Y6Rh2Al5ZnGe4 (Amm2) by r2SCAN+D3(BJ) => E_form -1.0 eV/atom
monoclinic NaSbS2 (C2/c), started as C2/c by r2SCAN+D3(BJ) => theoretical minimum direct band gap 1.173 eV; vs experiment: NaSbS2 (alloy, Fm-3m): smallest direct gap 2.0 eV (film, optical absorption)
orthorhombic AuPdNiGa (Pmmm) by OFR2 => V/N 14 A^3/atom
CBr2O4 (Pna21) by GW (G0W0@r2SCAN) => theoretical minimum direct band gap 4.404 eV